| formula | symmetry | method | volume [A^3/atom] | measured |
|---|---|---|---|---|
| rhombohedral thallium arsenic selenide (Tl3AsSe3) | R3m | DFT-LDA | 26.9 | volume 28.50 Å³/atom (diffraction) |